{"formula": "Hf₃CN", "sg": "R-3", "xc": "PBEsol", "ρ [g cm⁻³]": 13.37, "mean nearest-neighbor separation [Å]": 2.237, "unit cell dimension a [Å]": 5.567, "unit-cell parameter c [Å]": 15.59, "mean distance between the hafnium site and the 4 closest atoms [Å]": 2.257}
{"formula": "Ru₂BiTiO₆", "sg": "R3", "xc": "PBEsol", "ρ [g cm⁻³]": 8.003, "mean nearest-neighbor separation [Å]": 2.008, "unit cell dimension a [Å]": 5.129, "unit-cell parameter c [Å]": 15.16, "mean distance between the ruthenium site and the 6 closest atoms [Å]": 2.077}
{"formula": "Pt4Zn3Sn3", "sg": "P2/m", "xc": "PBE", "ρ [g cm⁻³]": 11.67, "mean nearest-neighbor separation [Å]": 2.634, "unit cell dimension a [Å]": 5.485, "unit-cell parameter b [Å]": 4.486, "unit-cell parameter c [Å]": 7.705, "angle between the a and c axes of the conventional cell [degrees]": 90.08}
{"formula": "copper thiogallate", "sg": "P-6m2", "xc": "PBE+D3(BJ)", "ρ [g cm⁻³]": 4.080, "mean nearest-neighbor separation [Å]": 2.258, "unit cell dimension a [Å]": 3.694, "unit-cell parameter c [Å]": 13.60, "mean distance between the copper site and the 4 closest atoms [Å]": 2.272, "measured": "CuGaS2 (chalcopyrite, I-42d): density = 4.38 g/cm³ (298 K)"}
{"formula": "HfAl₂CaO₆", "sg": "R32", "xc": "r2SCAN", "ρ [g cm⁻³]": 6.274, "mean nearest-neighbor separation [Å]": 1.929, "unit cell dimension a [Å]": 5.195, "unit-cell parameter c [Å]": 12.52, "mean distance between the hafnium site and the 3 closest atoms [Å]": 2.032}
{"formula": "ordered In₀.₅Al₀.₅N", "sg": "P3m1", "xc": "PBEsol", "ρ [g cm⁻³]": 5.480, "mean nearest-neighbor separation [Å]": 1.953, "unit cell dimension a [Å]": 3.304, "unit-cell parameter c [Å]": 5.442, "mean distance between the indium site and the 4 closest atoms [Å]": 2.111}
{"formula": "ZnAl2CGe", "sg": "P3m1", "case": "at 16 GPa", "xc": "PBE", "ρ [g cm⁻³]": 4.986, "minimum first-shell coordination distance d_min of Ge [Å]": 2.428}
{"formula": "ordered Cd₀.₈Hg₀.₂Te", "sg": "Imm2", "xc": "PBE", "ρ [g cm⁻³]": 5.937, "mean nearest-neighbor separation [Å]": 2.858, "unit cell dimension a [Å]": 4.675, "unit-cell parameter b [Å]": 23.35, "unit-cell parameter c [Å]": 6.601, "mean distance between the mercury site and the 4 closest atoms [Å]": 2.875}
{"formula": "Y₂TbO₄Cl", "sg": "P4/mmm", "xc": "PBE", "ρ [g cm⁻³]": 5.254, "mean nearest-neighbor separation [Å]": 2.364, "unit cell dimension a [Å]": 3.919, "unit-cell parameter c [Å]": 8.977, "mean distance between the terbium site and the 8 closest atoms [Å]": 2.409}
{"formula": "Zn₄SnSeTe₄", "sg": "Cm", "xc": "PBEsol", "ρ [g cm⁻³]": 6.182, "mean nearest-neighbor separation [Å]": 2.617, "unit cell dimension a [Å]": 7.404, "unit-cell parameter b [Å]": 4.054, "unit-cell parameter c [Å]": 17.43, "angle between the a and c axes of the conventional cell [degrees]": 95.44}
{"formula": "Pt₃RhO₈", "sg": "P2/m", "xc": "PBE", "ρ [g cm⁻³]": 10.31, "mean nearest-neighbor separation [Å]": 2.010, "unit cell dimension a [Å]": 4.602, "unit-cell parameter b [Å]": 3.160, "unit-cell parameter c [Å]": 9.041, "angle between the a and c axes of the conventional cell [degrees]": 90.11}
{"formula": "hexagonal cobaltous sulfide", "xc": "PBEsol", "ρ [g cm⁻³]": 6.355, "mean nearest-neighbor separation [Å]": 2.285, "unit cell dimension a [Å]": 3.302, "unit-cell parameter c [Å]": 5.035, "mean distance between the sulfur site and the 6 closest atoms [Å]": 2.285, "measured": "density = 5.95 g/cm³, a = 3.38 Å (β hP4)"}
{"formula": "CoNiSi2P2", "sg": "R3m", "xc": "PBE", "ρ [g cm⁻³]": 4.879, "mean nearest-neighbor separation [Å]": 2.324, "unit cell dimension a [Å]": 3.935, "unit-cell parameter c [Å]": 17.95, "mean distance between the phosphorus site and the 10 closest atoms [Å]": 2.577}
{"formula": "WHfSi₄", "sg": "C2/m", "xc": "PBE", "ρ [g cm⁻³]": 8.764, "mean nearest-neighbor separation [Å]": 2.655, "unit cell dimension a [Å]": 8.803, "unit-cell parameter b [Å]": 3.256, "unit-cell parameter c [Å]": 6.752, "angle between the a and c axes of the conventional cell [degrees]": 111.6}
{"formula": "fluorite-type zirconium(II) hydride", "xc": "PBE", "ρ [g cm⁻³]": 5.614, "mean nearest-neighbor separation [Å]": 2.077, "unit cell dimension a [Å]": 4.796, "mean distance between the zirconium site and the 8 closest atoms [Å]": 2.077, "measured": "ZrH2 (phase not stated): density = 5.6 g/cm³ (tetragonal)"}
{"formula": "RhBa₃SbO₇", "sg": "I4mm", "xc": "PBEsol", "ρ [g cm⁻³]": 6.923, "mean nearest-neighbor separation [Å]": 2.174, "unit cell dimension a [Å]": 4.070, "unit-cell parameter c [Å]": 21.68, "mean distance between the antimony site and the 6 closest atoms [Å]": 2.021}
{"formula": "ordered In₀.₄Sc₀.₂Al₀.₄N", "sg": "R3m", "xc": "PBE", "ρ [g cm⁻³]": 4.888, "mean nearest-neighbor separation [Å]": 1.994, "unit cell dimension a [Å]": 3.362, "unit-cell parameter c [Å]": 41.51, "mean distance between the scandium site and the 4 closest atoms [Å]": 2.085}
{"formula": "ordered PbZr₀.₅Ti₀.₅O₃", "sg": "R3m", "xc": "PBEsol", "ρ [g cm⁻³]": 8.103, "mean nearest-neighbor separation [Å]": 2.054, "unit cell dimension a [Å]": 5.705, "unit-cell parameter c [Å]": 14.16, "minimum distance from Pb to any other atom [Å]": 2.455}
{"formula": "Ga2PSb", "sg": "P3m1", "xc": "PBEsol", "ρ [g cm⁻³]": 5.023, "mean nearest-neighbor separation [Å]": 2.434, "unit cell dimension a [Å]": 4.068, "unit-cell parameter c [Å]": 6.739, "mean distance between the gallium site and the 4 closest atoms [Å]": 2.507}
{"formula": "Ag2PtF6", "sg": "P-3m1", "xc": "PBE", "ρ [g cm⁻³]": 6.901, "mean nearest-neighbor separation [Å]": 2.131, "unit cell dimension a [Å]": 5.757, "unit-cell parameter c [Å]": 4.399, "mean distance between the silver site and the 12 closest atoms [Å]": 2.815}
{"formula": "AlCo₂Ta", "sg": "P4/mmm", "xc": "PBE", "ρ [g cm⁻³]": 10.49, "mean nearest-neighbor separation [Å]": 2.527, "unit cell dimension a [Å]": 2.807, "unit-cell parameter c [Å]": 6.542, "mean distance between the tantalum site and the 12 closest atoms [Å]": 2.716}
{"formula": "dialuminum trisulfide", "sg": "R-3", "xc": "LDA", "ρ [g cm⁻³]": 2.924, "mean nearest-neighbor separation [Å]": 2.361, "unit cell dimension a [Å]": 5.935, "unit-cell parameter c [Å]": 16.77, "mean distance between the aluminum site and the 6 closest atoms [Å]": 2.392, "measured": "Al2S3 (wurtzite): density = 2550 kg/m³"}
{"formula": "Pb₂Si₃C₃Sn₂", "sg": "R3m", "xc": "rev-vdW-DF2", "ρ [g cm⁻³]": 6.709, "mean nearest-neighbor separation [Å]": 2.153, "unit cell dimension a [Å]": 3.250, "unit-cell parameter c [Å]": 62.67, "avg. 1NN shell distance (Pb site) [Å]": 3.082}
{"formula": "chalcopyrite zinc silicon diphosphide", "sg": "I-42d", "xc": "PBE", "ρ [g cm⁻³]": 3.336, "mean nearest-neighbor separation [Å]": 2.299, "unit cell dimension a [Å]": 5.419, "unit-cell parameter c [Å]": 10.54, "mean distance between the silicon site and the 4 closest atoms [Å]": 2.272, "measured": "density = 3.39 g/cm³ (X-ray), a = 5.4, c = 10.441 Å (chalcopyrite, 298 K)"}
{"formula": "zinc blende tin monocarbide", "xc": "rev-vdW-DF2", "ρ [g cm⁻³]": 6.668, "mean nearest-neighbor separation [Å]": 2.195, "unit cell dimension a [Å]": 5.069, "minimum distance from Sn to any other atom [Å]": 2.195}
{"formula": "TiV4Mo", "sg": "F-43m", "case": "+1.6% uniaxial strain along [001]", "xc": "PBEsol", "ρ [g cm⁻³]": 6.827, "mean nearest-neighbor separation [Å]": 2.586, "minimum first-shell coordination distance d_min of V [Å]": 2.443, "longest V–neighbour distance in the first coordination sphere [Å]": 2.478, "average transverse strain [%]": -0.628}
{"formula": "LuSi₂TaO₈", "sg": "I-4m2", "xc": "PBEsol", "ρ [g cm⁻³]": 6.924, "mean nearest-neighbor separation [Å]": 1.715, "unit cell dimension a [Å]": 6.613, "unit-cell parameter c [Å]": 5.923, "mean distance between the lutetium site and the 8 closest atoms [Å]": 2.250}
{"formula": "GeSSe", "sg": "P3m1", "xc": "PBE+D3(BJ)", "ρ [g cm⁻³]": 4.886, "mean nearest-neighbor separation [Å]": 2.481, "unit cell dimension a [Å]": 3.508, "unit-cell parameter c [Å]": 5.856, "mean distance between the germanium site and the 6 closest atoms [Å]": 2.495, "measured": "GeSSe (β): density = 3.6 g/cm³ (phase obtained by shock compression)"}
{"formula": "Sn₂Ni₃Pd₃", "sg": "Pmm2", "xc": "PBEsol", "ρ [g cm⁻³]": 10.71, "mean nearest-neighbor separation [Å]": 2.627, "unit cell dimension a [Å]": 4.415, "unit-cell parameter b [Å]": 5.564, "unit-cell parameter c [Å]": 4.626, "mean distance between the nickel site and the 12 closest atoms [Å]": 2.707}
{"formula": "ordered SrZr₀.₅Hf₀.₅O₃", "sg": "P4/mmm", "xc": "PBE", "ρ [g cm⁻³]": 6.253, "mean nearest-neighbor separation [Å]": 2.245, "unit cell dimension a [Å]": 4.156, "unit-cell parameter c [Å]": 8.315, "mean distance between the hafnium site and the 6 closest atoms [Å]": 2.074}
{"formula": "cubic barium zirconium oxide", "case": "started as Pm-3m", "xc": "PBEsol", "ρ [g cm⁻³]": 6.285, "mean nearest-neighbor separation [Å]": 2.264, "unit cell dimension a [Å]": 4.181, "minimum distance from Zr to any other atom [Å]": 2.090, "measured": "density = 6.26 g/cm³ (cubic, theoretical density), a = 4.192 Å (cubic perovskite, powder, 300 K, X-ray diffraction)"}
{"formula": "ordered FeS₀.₂₅Te₀.₇₅", "sg": "Amm2", "xc": "PBE+D3(BJ)", "ρ [g cm⁻³]": 6.850, "mean nearest-neighbor separation [Å]": 2.394, "unit cell dimension a [Å]": 3.566, "unit-cell parameter b [Å]": 7.087, "unit-cell parameter c [Å]": 12.25, "minimum distance from Fe to any other atom [Å]": 2.238}